First-principles data

Compound & Method & Volume [Å³ per atom] & lab value \\
\hline
rutile hafnium oxide & GGA-PBEsol & 12.3 & HfO2 (P21/c): volume 11.53 Å³/atom (diffraction) \\